First-principles data

## Si<sub>3</sub>Ge<sub>2</sub>Sn(100) surface (space group Imm2, no. 44), hydrogen-terminated film, 4.1 Å thick
hybrid DFT (HSE06) results
calculated band gap: 2.30 eV

## Ga<sub>2</sub>PN (space group P3m1, no. 156)
DFT (PBE) results
density: 4.747 g/cm³
mean distance to the nearest neighbour: 2.089 Å
mean distance from N to its 4 nearest neighbours: 2.088 Å
mean distance from P to its 4 nearest neighbours: 2.303 Å

## SiGe<sub>5</sub>N<sub>8</sub> (space group Pm, no. 6), neutral N monovacancy (V<sub>N</sub>) (site 1 of 8), 28-atom supercell, referenced to the pure elements
MACE-MPA-0+D3(BJ) (machine-learned potential) results
formation energy: 2.85 eV

## MgZn<sub>4</sub>O<sub>5</sub> (space group Imm2, no. 44), neutral Zn monovacancy (V<sub>Zn</sub>) (site 1 of 2), 30-atom supercell, referenced to the pure elements
LAK results
remark: doubtful: it includes the strain energy of another functional's geometry
formation energy: 6.42 eV

## Au<sub>2</sub>ZnSnTe<sub>4</sub> (space group I-42m, no. 121), In-on-Sn substitution (In<sub>Sn</sub>), 1/4 substitution
optB88-vdW results
density of states within about 0.4 eV of the Fermi level: 0.270 states/eV per atom

## Ga<sub>3</sub>AlO<sub>6</sub> (space group R3, no. 146)
hybrid DFT (HSE06) results
calculated widest gap near the Fermi level: 5.290 eV
calculated gap between filled and empty levels: 5.290 eV
experiment: Al0.5Ga1.5O3 (alloy, monoclinic beta, C2/m): band gap 5.15 eV (film, XPS energy loss onset)

## scheelite ZrGeO<sub>4</sub>(001) surface, film thickness 10.5 Å
BLYP results
electron affinity: 3.50 eV

## MoSiC<sub>2</sub> (space group P3m1, no. 156), P-on-C substitution (P<sub>C</sub>) (site 6 of 6), doped with 4.17% phosphorus
DFT (PBEsol) results
lattice constant a: 3.103 Å
lattice constant c: 16.84 Å
mean distance from the doped site to its 4 nearest neighbours: 2.200 Å
change in volume per atom: 1.775 %

## LiNbO3-type LiTaO<sub>3</sub>(11-20) surface, film thickness 5.2 Å
vdW-DF results
electron affinity: 2.56 eV

## TaWN2 (space group P-6m2), (11-20) surface, 5.8 Å film
PET-MAD-S 1.6 (machine-learned potential) results
surface energy: 2.37 J/m²

## HfTiN<sub>2</sub>(001) surface (space group Pmmn, no. 59), film thickness 5.3 Å
r2SCAN+D3(BJ)-ATM results
density of states within about 0.2 eV of the Fermi level: 0.337 states/eV per atom

## GeSiO4 (space group C2/m), (100) surface, 8.7 Å film
DFT (PBEsol) results
mean distance to the nearest neighbour: 1.781 Å
distance between the film's outermost nuclei: 7.519 Å
shortest distance between two atoms: 1.680 Å